## rutile-type zirconium(IV) oxide
PBEsol, harmonic results
lowest Γ-point optical phonon frequency (PBEsol, negative if imaginary): 112 cm^-1
GGA-PBEsol frequency of the top Gamma-point phonon excluding the LO shift: 768 cm^-1
min ωph(q) over cell-doubling q (PBEsol, < 0 if imaginary): 61 cm^-1
most negative imaginary-mode wavenumber calculated with the PBEsol functional (0 if none): 0 cm^-1
ω_max (PBEsol phonons): 768 cm^-1
mean vibrational frequency calculated with the PBEsol functional: 345 cm^-1
experiment: ZrO2 (monoclinic, P21/c): highest zone-centre phonon = 757 cm⁻¹ (highest Raman-active mode, Raman spectroscopy)

## IrSb in P63/mmc, element: Sb
PBEsol, harmonic results
lowest Γ-point optical phonon frequency (PBEsol, negative if imaginary): 52 cm^-1
GGA-PBEsol frequency of the top Gamma-point phonon excluding the LO shift: 181 cm^-1
min ωph(q) over cell-doubling q (PBEsol, < 0 if imaginary): 23 cm^-1
most negative imaginary-mode wavenumber calculated with the PBEsol functional (0 if none): 0 cm^-1
ω_max (PBEsol phonons): 209 cm^-1
mean vibrational frequency calculated with the PBEsol functional: 123 cm^-1

## Zn2AlSbN4 in I-4, element: Sb
PBEsol, harmonic results
lowest Γ-point optical phonon frequency (PBEsol, negative if imaginary): 155 cm^-1
GGA-PBEsol frequency of the top Gamma-point phonon excluding the LO shift: 699 cm^-1
min ωph(q) over cell-doubling q (PBEsol, < 0 if imaginary): 102 cm^-1
most negative imaginary-mode wavenumber calculated with the PBEsol functional (0 if none): 0 cm^-1
ω_max (PBEsol phonons): 770 cm^-1
mean vibrational frequency calculated with the PBEsol functional: 397 cm^-1

## tetragonal ThIr₂Zn₂ in No. 139, element: Zn
PBEsol, harmonic results
lowest Γ-point optical phonon frequency (PBEsol, negative if imaginary): 64 cm^-1
GGA-PBEsol frequency of the top Gamma-point phonon excluding the LO shift: 196 cm^-1
min ωph(q) over cell-doubling q (PBEsol, < 0 if imaginary): -29 cm^-1
most negative imaginary-mode wavenumber calculated with the PBEsol functional (0 if none): -29 cm^-1
ω_max (PBEsol phonons): 215 cm^-1

## rhombohedral KLaO₂ in No. 166
PBEsol, harmonic results
lowest Γ-point optical phonon frequency (PBEsol, negative if imaginary): 88 cm^-1
GGA-PBEsol frequency of the top Gamma-point phonon excluding the LO shift: 412 cm^-1
min ωph(q) over cell-doubling q (PBEsol, < 0 if imaginary): 43 cm^-1
most negative imaginary-mode wavenumber calculated with the PBEsol functional (0 if none): 0 cm^-1
ω_max (PBEsol phonons): 483 cm^-1
mean vibrational frequency calculated with the PBEsol functional: 213 cm^-1

## HfTcRuSb in P4/nmm, element: Sb
PBEsol, harmonic results
lowest Γ-point optical phonon frequency (PBEsol, negative if imaginary): 114 cm^-1
GGA-PBEsol frequency of the top Gamma-point phonon excluding the LO shift: 243 cm^-1
min ωph(q) over cell-doubling q (PBEsol, < 0 if imaginary): 68 cm^-1
most negative imaginary-mode wavenumber calculated with the PBEsol functional (0 if none): 0 cm^-1
ω_max (PBEsol phonons): 265 cm^-1
mean vibrational frequency calculated with the PBEsol functional: 165 cm^-1

## gamma-disodium molybdate, element: Na
PBEsol, harmonic results
lowest Γ-point optical phonon frequency (PBEsol, negative if imaginary): 22 cm^-1
GGA-PBEsol frequency of the top Gamma-point phonon excluding the LO shift: 902 cm^-1
min ωph(q) over cell-doubling q (PBEsol, < 0 if imaginary): 30 cm^-1
most negative imaginary-mode wavenumber calculated with the PBEsol functional (0 if none): 0 cm^-1
ω_max (PBEsol phonons): 906 cm^-1
mean vibrational frequency calculated with the PBEsol functional: 317 cm^-1
experiment: Na2MoO4 (cubic spinel, Fd-3m): highest zone-centre phonon = 888 cm⁻¹ (powder, 300 K, Raman spectroscopy)

## orthorhombic BaSnH in No. 63
PBEsol, harmonic results
lowest Γ-point optical phonon frequency (PBEsol, negative if imaginary): 52 cm^-1
GGA-PBEsol frequency of the top Gamma-point phonon excluding the LO shift: 799 cm^-1
min ωph(q) over cell-doubling q (PBEsol, < 0 if imaginary): 25 cm^-1
most negative imaginary-mode wavenumber calculated with the PBEsol functional (0 if none): 0 cm^-1
ω_max (PBEsol phonons): 829 cm^-1
mean vibrational frequency calculated with the PBEsol functional: 296 cm^-1

## orthorhombic Cs₂Pb₂ClF₅ in No. 44
PBEsol, harmonic results
lowest Γ-point optical phonon frequency (PBEsol, negative if imaginary): 37 cm^-1
GGA-PBEsol frequency of the top Gamma-point phonon excluding the LO shift: 377 cm^-1
min ωph(q) over cell-doubling q (PBEsol, < 0 if imaginary): 11 cm^-1
most negative imaginary-mode wavenumber calculated with the PBEsol functional (0 if none): 0 cm^-1
ω_max (PBEsol phonons): 384 cm^-1
mean vibrational frequency calculated with the PBEsol functional: 119 cm^-1

## tetragonal ordered Sr₁.₅Ca₀.₅Pt in No. 115
PBEsol, harmonic results
lowest Γ-point optical phonon frequency (PBEsol, negative if imaginary): 49 cm^-1
GGA-PBEsol frequency of the top Gamma-point phonon excluding the LO shift: 185 cm^-1
min ωph(q) over cell-doubling q (PBEsol, < 0 if imaginary): 25 cm^-1
most negative imaginary-mode wavenumber calculated with the PBEsol functional (0 if none): 0 cm^-1
ω_max (PBEsol phonons): 185 cm^-1
mean vibrational frequency calculated with the PBEsol functional: 100 cm^-1

## orthorhombic Li₂LaAg in No. 63, element: La
PBEsol, harmonic results
lowest Γ-point optical phonon frequency (PBEsol, negative if imaginary): 45 cm^-1
GGA-PBEsol frequency of the top Gamma-point phonon excluding the LO shift: 348 cm^-1
min ωph(q) over cell-doubling q (PBEsol, < 0 if imaginary): 27 cm^-1
most negative imaginary-mode wavenumber calculated with the PBEsol functional (0 if none): 0 cm^-1
ω_max (PBEsol phonons): 352 cm^-1
mean vibrational frequency calculated with the PBEsol functional: 182 cm^-1

## AlB2-type lutetium diboride
PBEsol, harmonic results
lowest Γ-point optical phonon frequency (PBEsol, negative if imaginary): 362 cm^-1
GGA-PBEsol frequency of the top Gamma-point phonon excluding the LO shift: 700 cm^-1
min ωph(q) over cell-doubling q (PBEsol, < 0 if imaginary): 129 cm^-1
most negative imaginary-mode wavenumber calculated with the PBEsol functional (0 if none): 0 cm^-1
ω_max (PBEsol phonons): 732 cm^-1
mean vibrational frequency calculated with the PBEsol functional: 420 cm^-1

## fluorite-type magnesium difluoride in No. 225
PBEsol, harmonic results
lowest Γ-point optical phonon frequency (PBEsol, negative if imaginary): 252 cm^-1
GGA-PBEsol frequency of the top Gamma-point phonon excluding the LO shift: 392 cm^-1
min ωph(q) over cell-doubling q (PBEsol, < 0 if imaginary): -140 cm^-1
most negative imaginary-mode wavenumber calculated with the PBEsol functional (0 if none): -140 cm^-1
ω_max (PBEsol phonons): 539 cm^-1
experiment: MgF2 (P42/mnm): highest zone-centre phonon = 515 cm⁻¹ (polarized Raman scattering at room temperature)

## AgI in P63/mmc, element: Ag
PBEsol, harmonic results
lowest Γ-point optical phonon frequency (PBEsol, negative if imaginary): 20 cm^-1
GGA-PBEsol frequency of the top Gamma-point phonon excluding the LO shift: 109 cm^-1
min ωph(q) over cell-doubling q (PBEsol, < 0 if imaginary): 12 cm^-1
ω_max (PBEsol phonons): 116 cm^-1
experiment: AgI (P63mc): highest zone-centre phonon = 112 cm⁻¹ (nanostructure, Raman scattering)

## NaCl-type tin monoarsenide
PBEsol, harmonic results
lowest Γ-point optical phonon frequency (PBEsol, negative if imaginary): 97 cm^-1
GGA-PBEsol frequency of the top Gamma-point phonon excluding the LO shift: 97 cm^-1
min ωph(q) over cell-doubling q (PBEsol, < 0 if imaginary): 43 cm^-1
most negative imaginary-mode wavenumber calculated with the PBEsol functional (0 if none): 0 cm^-1
ω_max (PBEsol phonons): 163 cm^-1
mean vibrational frequency calculated with the PBEsol functional: 111 cm^-1

## K2NaFeF6 in Fm-3m
PBEsol, harmonic results
lowest Γ-point optical phonon frequency (PBEsol, negative if imaginary): -54 cm^-1
GGA-PBEsol frequency of the top Gamma-point phonon excluding the LO shift: 528 cm^-1
min ωph(q) over cell-doubling q (PBEsol, < 0 if imaginary): -51 cm^-1
most negative imaginary-mode wavenumber calculated with the PBEsol functional (0 if none): -54 cm^-1
ω_max (PBEsol phonons): 540 cm^-1

## Zr3Nb2Ge3B in P63/mcm
PBEsol, harmonic results
lowest Γ-point optical phonon frequency (PBEsol, negative if imaginary): 119 cm^-1
GGA-PBEsol frequency of the top Gamma-point phonon excluding the LO shift: 560 cm^-1
min ωph(q) over cell-doubling q (PBEsol, < 0 if imaginary): 84 cm^-1
most negative imaginary-mode wavenumber calculated with the PBEsol functional (0 if none): 0 cm^-1
ω_max (PBEsol phonons): 565 cm^-1
mean vibrational frequency calculated with the PBEsol functional: 227 cm^-1

## tetragonal Hf₂TaGe₂ in No. 127, element: Ge
PBEsol, harmonic results
lowest Γ-point optical phonon frequency (PBEsol, negative if imaginary): 87 cm^-1
GGA-PBEsol frequency of the top Gamma-point phonon excluding the LO shift: 278 cm^-1
min ωph(q) over cell-doubling q (PBEsol, < 0 if imaginary): 62 cm^-1
most negative imaginary-mode wavenumber calculated with the PBEsol functional (0 if none): 0 cm^-1
ω_max (PBEsol phonons): 283 cm^-1
mean vibrational frequency calculated with the PBEsol functional: 163 cm^-1

## K3PdC2 in P-31m
PBEsol, harmonic results
lowest Γ-point optical phonon frequency (PBEsol, negative if imaginary): 32 cm^-1
GGA-PBEsol frequency of the top Gamma-point phonon excluding the LO shift: 1796 cm^-1
min ωph(q) over cell-doubling q (PBEsol, < 0 if imaginary): 14 cm^-1
most negative imaginary-mode wavenumber calculated with the PBEsol functional (0 if none): 0 cm^-1
ω_max (PBEsol phonons): 1796 cm^-1
mean vibrational frequency calculated with the PBEsol functional: 265 cm^-1

## cubic Na₃TmTl₄ in No. 229
PBEsol, harmonic results
lowest Γ-point optical phonon frequency (PBEsol, negative if imaginary): -13 cm^-1
GGA-PBEsol frequency of the top Gamma-point phonon excluding the LO shift: 177 cm^-1
min ωph(q) over cell-doubling q (PBEsol, < 0 if imaginary): 22 cm^-1
most negative imaginary-mode wavenumber calculated with the PBEsol functional (0 if none): -13 cm^-1
ω_max (PBEsol phonons): 177 cm^-1

## rhombohedral LuCuO₂ in No. 166, element: Cu
PBEsol, harmonic results
lowest Γ-point optical phonon frequency (PBEsol, negative if imaginary): 110 cm^-1
GGA-PBEsol frequency of the top Gamma-point phonon excluding the LO shift: 684 cm^-1
min ωph(q) over cell-doubling q (PBEsol, < 0 if imaginary): 27 cm^-1
most negative imaginary-mode wavenumber calculated with the PBEsol functional (0 if none): 0 cm^-1
ω_max (PBEsol phonons): 737 cm^-1
mean vibrational frequency calculated with the PBEsol functional: 292 cm^-1

## hexagonal Mg₆PtCd₂ in No. 189
PBEsol, harmonic results
lowest Γ-point optical phonon frequency (PBEsol, negative if imaginary): 57 cm^-1
GGA-PBEsol frequency of the top Gamma-point phonon excluding the LO shift: 266 cm^-1
min ωph(q) over cell-doubling q (PBEsol, < 0 if imaginary): -10 cm^-1
ω_max (PBEsol phonons): 271 cm^-1

## orthorhombic LaBe₂Al in No. 65
PBEsol, harmonic results
lowest Γ-point optical phonon frequency (PBEsol, negative if imaginary): 73 cm^-1
GGA-PBEsol frequency of the top Gamma-point phonon excluding the LO shift: 707 cm^-1
min ωph(q) over cell-doubling q (PBEsol, < 0 if imaginary): -40 cm^-1
most negative imaginary-mode wavenumber calculated with the PBEsol functional (0 if none): -40 cm^-1
ω_max (PBEsol phonons): 708 cm^-1

## cubic Y₃InBr₃ in No. 221, element: Y
PBEsol, harmonic results
lowest Γ-point optical phonon frequency (PBEsol, negative if imaginary): 51 cm^-1
GGA-PBEsol frequency of the top Gamma-point phonon excluding the LO shift: 208 cm^-1
min ωph(q) over cell-doubling q (PBEsol, < 0 if imaginary): 38 cm^-1
most negative imaginary-mode wavenumber calculated with the PBEsol functional (0 if none): 0 cm^-1
ω_max (PBEsol phonons): 217 cm^-1
mean vibrational frequency calculated with the PBEsol functional: 115 cm^-1